{"formula": "L21 Ni2HfAl", "xc": "r2SCAN0", "cell volume per atom [Å³ per atom]": 13.7}
{"formula": "tetragonal barium gadolinium niobate", "sg": "I4/m, no. 87", "xc": "revPBE+D3", "remark": "of the electrons alone, at long wavelengths", "optical index n": 2.22, "refractive index anisotropy (Δn)": 0.0251}
{"formula": "akimotoite (magnesium metasilicate)", "sg": "R-3, no. 148", "xc": "vdW-DF2", "aggregate shear modulus [GPa]": 110, "aggregate Young's modulus [GPa]": 275, "effective isotropic Poisson ratio": 0.244, "elastic modulus C11 [GPa]": 396, "elastic modulus C12 [GPa]": 130, "elastic modulus C13 [GPa]": 62.3, "experiment": "shear modulus 132 GPa (ilmenite structure, 298 K, isotropic average), Poisson's ratio 0.24 (akimotoite), C11 472 GPa (ilmenite, single crystal), C12 168 GPa (ilmenite structure, 298 K), C13 70 GPa (ilmenite structure, 298 K); MgSiO3 (phase not stated): Young's modulus 90 GPa (ceramic)"}
{"formula": "zincblende cadmium monosulfide", "xc": "revPBE", "cell volume per atom [Å³ per atom]": 26.8, "experiment": "volume 24.81 Å³/atom (diffraction)"}
{"formula": "zincblende zinc monosulfide", "xc": "B3LYP", "calculated VBM–CBM gap [eV]": 3.35, "experiment": "band gap 3.8 eV (sphalerite, p-type)"}
{"formula": "laurite (ruthenium(IV) sulfide)", "xc": "DFT-r2SCAN", "cell volume per atom [Å³ per atom]": 14.9, "experiment": "volume 14.72 Å³/atom (diffraction)"}
{"formula": "tetragonal tungsten silicide", "sg": "I4/mmm, no. 139", "xc": "vdW-DF-cx", "aggregate shear modulus [GPa]": 196, "aggregate Young's modulus [GPa]": 457, "effective isotropic Poisson ratio": 0.166, "elastic modulus C11 [GPa]": 434, "elastic modulus C12 [GPa]": 124, "elastic modulus C13 [GPa]": 97.3, "experiment": "shear modulus 204 GPa, Young's modulus 468 GPa, Poisson's ratio 0.15 (single crystal, ultrasonic pulse echo at room temperature), C11 442.8 GPa, C12 121.7 GPa, C13 81 GPa"}
{"formula": "rhombohedral indium trihydroxide", "sg": "R-3, no. 148", "xc": "optB88-vdW", "cell volume per atom [Å³ per atom]": 9.2}